DFT results

Crystal; Space group; Case; Method; Remark; Calculated E_gap [eV]; observed
B2 caesium chloride; -; at 6 GPa; DFT-HSE06; -; 6.21; CsCl (Pm-3m) at ambient pressure: band gap 8.3 eV
tetragonal Al3N2As; I-4m2, #119; -; DFT-PBEsol; -; 0.00; -
wurtzite aluminium nitride; -; under uniaxial strain of +2.4% in the [1-100] direction, other dimensions fixed; GW (G₀W₀@PBE); -; 5.63; unstrained AlN (P63mc): band gap 6.28 eV
hexagonal diamond Si; P63/mmc; +1.5% uniaxial strain along [11-20]; AM05; doubtful: the gap is so narrow that the bands may be crossed or inverted; 0.14; unstrained Si (4-layer polytype, P63/mmc): band gap 1.2 eV (optical transmission)
TlSe-type thallium indium sulfide; -; -; DFT-HSE06; -; 1.51; TlInS2 (C2/c): band gap 2.2 eV (indirect)
cubic caesium auride (CsAu); Pm-3m, #221; under biaxial strain of +1.2% in the (110) plane; TASK; -; 2.51; unstrained CsAu (Pm-3m): optical gap 2.6 eV (optical absorption)
rhombohedral Hf2CN; R3m, #160; -; DFT-PBEsol; -; 0.00; -
RuSe2; Pa-3; at 1.5 GPa; GLLB-SC; -; 0.97; RuSe2 (Pa-3) at ambient pressure: band gap 0.9 eV
antifluorite disodium selenide; -; at 0.5 GPa; GW (G₀W₀@PBE); -; 3.72; -
zinc-blende ZnSe; F-43m, #216; under biaxial strain of +2% in the (001) plane, other dimensions fixed; PBE0@PBE; -; 2.88; unstrained ZnSe (F-43m): band gap 2.6 eV (300 K)
rhombohedral NaNCO; R3m, #160; -; DFT (LDA); -; 4.31; -
zinc-blende ZnO; -; under biaxial strain of +4.5% in the (111) plane, other dimensions fixed; GW (G₀W₀@PBE); -; 1.42; unstrained ZnO (zinc blende, F-43m): band gap 3.27 eV